Calculated properties

[r2SCAN meta-GGA] La2NiSiTe6 (P4/mmm): volume = 28.8 A^3/atom
[DFT (PBE)] BaFe2PbO6 (P4/mmm): maximum spin magnetic moment on a single atom = 2.875 μB
[MACE-MPA-0 (machine-learned potential)] ordered MgS0.25Se0.25Te0.5 (P-42m), (001)-plane biaxial strain: +1%, cell clamped out of plane: strain energy Es = 1.715 meV/atom, mean in-plane stress (negative in compression) = 0.910 GPa
[DFT-LDA] ordered Sn0.5Si0.5C (P63mc), under uniaxial strain of +0.75% in the [11-20] direction: harmonic mean of the directional hole effective masses = 0.515 mₑ
[MACE-MPA-0+D3(BJ) (machine-learned potential)] GeZr3O8 (C222): heat of formation = -3.05 eV atom⁻¹
[DFT (PBE)] hcp scandium, 3 GPa: minimum optical phonon frequency ω_min at the Γ point (imaginary modes negative) = 137.7 cm⁻¹
[DFT (PBEsol)] CoAgAl2 (P4/mmm), magnetic moments reversed on every other (001) plane: density of states N(E) averaged over approximately EF ± 0.4 eV = 0.396 states/eV per atom, maximum spin magnetic moment on a single atom = 0.470 μB, energy relative to the ferromagnetically initialized state = -5.24 meV per Co atom
[DFT (PBE)] TaWN2 (Imm2), (001) biaxial strain, ε = +1.5%: density of states N(E) averaged over approximately EF ± 0.2 eV = 0.367 states/eV per atom, mean Fermi speed = 5.219 10⁵ m/s, strain energy Es = 10.98 meV/atom, mean in-plane stress (negative in compression) = 10.85 GPa
[HSE06 hybrid DFT] Cu2Ga2SSe3 (C2): theoretical electronic band gap = 1.30 eV; vs expt.: CuGaS0.5Se1.5 (alloy, I-42d): band gap 1.87 eV (experimental value quoted from Samanta)
[DFT (PBE)] Cd3Mn2Te5 (R-3m), magnetic moments reversed on every other (10-10) plane: total magnetic moment per atom = 0.00 μB per atom
[r2SCAN meta-GGA] C54 titanium disilicide, under uniaxial strain of +0.75% in the [100] direction: theoretical electronic band gap = 0.00 eV; vs expt.: unstrained TiSi2 (Fddd): band gap 0 eV (a metal, no gap)
[DFT-LDA] tungstic oxide (Cmcm): conduction-band effective mass = 0.36 mₑ; vs expt.: WO3 (P21/c): electron mass 0.9 m_e (298 K, approximate value)
[AM05] Pb2HfTiO6 (Amm2): theoretical direct band gap = 2.200 eV
[MACE-MPA-0 (machine-learned potential)] Pb2ZrSnO6 (R3m), -1.6% biaxial strain in the (0001) plane: volume = 14.5 A^3/atom
[DFT (PBE)] Ga2AlP2As (P3m1): conduction-band effective mass = 0.10 mₑ
[DFT (PBE)] CoCuAl2 (P4/mmm), under uniaxial strain of -0.75% in the [100] direction: density of states N(E) averaged over approximately EF ± 0.2 eV = 0.366 states/eV per atom, mean Fermi speed = 5.885 10⁵ m/s, spin polarisation of the electronic states near the Fermi level = 2.78 %, maximum spin magnetic moment on a single atom = 0.518 μB, strain energy Es = 0.350 meV/atom, stress along the uniaxial loading direction (positive for tension) = -0.968 GPa
[rev-vdW-DF2] Sb2ScAlO6 (Pmm2) (remark: doubtful): harmonic mean of the directional hole effective masses = 0.507 mₑ
[PET-OMAD-S (machine-learned potential)] Ca4NSbBr2 (I-4m2): volume = 25.7 A^3/atom
[DFT (PBEsol)] ordered Mg1.5Zn0.5SiO4 (Pmc21): conduction-band effective mass = 0.39 mₑ
[MEAM (force field)] titanium aluminide (P3m1): volume = 17.0 A^3/atom
[DFT (PBEsol)] alpha-CsSnI3 (Pm-3m), +1.6% uniaxial strain along [001]: volume = 47.3 A^3/atom; vs expt.: unstrained CsSnI3 (Pnma): volume 43.59 Å³/atom (300 K, diffraction)
[DFT (PBEsol)] sodium manganese dioxide (P-1), (001) biaxial strain, ε = -3.6%: a = 2.728 Å, b-axis length = 3.068 Å, c-axis length = 5.625 Å, crystal density = 4.482 g cm⁻³, average nearest-neighbor distance = 1.996 Å, min. Na–1NN distance = 2.319 Å; vs expt.: unstrained NaMnO2 (β, Pmmn): density 4.2 g/cm³
[DFT (PBE)] SnSi2C3 (P3m1): volume = 12.4 A^3/atom
[DFT (PBEsol)] InGaO3 (C2/m): conduction-band effective mass = 0.18 mₑ